Simulation summary

* WTaS₃Se (space group P3m1), biaxial ε_∥ = +1%, (0001) plane: LDA electronic density of states near the Fermi level (within about 0.2 eV) 0.429 states/eV per atom
* AlGa₂InSb₄ (space group Cm): GGA-PBE (remark: doubtful) polycrystalline shear modulus in the Voigt-Reuss-Hill approximation 24.94 GPa, isotropic Young's modulus in the Voigt–Reuss–Hill (VRH) scheme 62.61 GPa, ν_VRH 0.255, Vickers hardness H_V from an empirical formula 3.766 GPa, longitudinal sound velocity v_l (polycrystalline) 3.901 km s⁻¹, v_t (polycrystal) 2.236 km s⁻¹
* PbAu₂ (space group Fd3̄m): GGA-PBE a 8.107 Å, mass per unit volume 14.98 g/cm3, mean NN distance 3.031 Å [lab value: a = 7.93 Å (cF24)]
* L10 MnNi (space group P4/mmm), at 6 GPa: GGA-PBE (remark: doubtful: the run may have ended in a false, metastable or unconverged electronic or spin state) electronic density of states near the Fermi level (within about 0.4 eV) 0.915 states/eV per atom, maximum spin magnetic moment on a single atom 2.882 μB
* SnGe4STe4 (space group R3m), +1.5% uniaxial strain along [11-20]: MS2 conduction-band effective mass 0.25 mₑ
* lead zirconium oxide (space group Pm3̄m), same cell size and shape as PbTiO₃: PBE+U orientationally averaged effective hole mass (harmonic average) 0.386 mₑ
* Nb₂Cr₄Si₅ (space group Ibam): GGA-PBE a 7.504 Å, lattice constant b 15.78 Å, lattice constant c 4.860 Å
* beta-Nb2N (space group P-31m): PET-OMat-S (machine-learned potential) E_f -0.9 eV/atom [lab value: formation enthalpy -255.6 kJ/mol (298.15 K, combustion bomb calorimetry)]